Computed values

tetragonal CoPtAg2Al4 in P4mm was studied in HSE, where its average volume per atom equals 14.8 Å³ per atom.
cubic Ba2CeSnO6 in Fm-3m was studied in CHGNet 0.3.0+D3(BJ) (machine-learned potential), where its average volume per atom equals 16.0 Å³ per atom.
tetragonal Ag2GaAsSe4 in I-4 was studied in AM05, where its average volume per atom equals 26.0 Å³ per atom.
Ca6Fe2O in Fm-3m was studied in r²SCAN (remark: doubtful: the run may have ended in a false, metastable or unconverged electronic or spin state), where its average volume per atom equals 26.8 Å³ per atom.
Within GGA-PBEsol, orthorhombic Ce2N2Cl5 in Cmmm (under 4 GPa pressure) is found to have an average volume per atom of 23.2 Å³ per atom.
NaLaZr2O6 in R3 (-0.75% uniaxial strain along [1-100]) was studied in GGA-PBEsol, where its average volume per atom equals 13.4 Å³ per atom.
Within r2SCAN+rVV10, tetragonal GeSe in I4/mmm is found to have an average volume per atom of 23.9 Å³ per atom. When GeSe (Pnma) is measured, the volume is 22.57 Å³/atom (diffraction).
Within SevenNet-0 (machine-learned potential), monoclinic Au2InBi2 in P21/m (-1.6% equibiaxial strain in (100)) (remark: doubtful: it relaxed to a cell whose proportions differ from the given one's by over 8%) is found to have an average volume per atom of 26.6 Å³ per atom.
Au4Al5 in P-1 was studied in r²SCAN, where its average volume per atom equals 16.4 Å³ per atom.
trigonal ZrPt2Se3Te3 in P31m was studied in rev-vdW-DF2, where its average volume per atom equals 26.7 Å³ per atom.
orthorhombic PbBF5 in Pmn21 was studied in SevenNet-0 (machine-learned potential), where its average volume per atom equals 13.2 Å³ per atom.
Mg2In2O5 in P63/mmc was studied in MACE-MPA-0 (machine-learned potential), where its average volume per atom equals 13.4 Å³ per atom.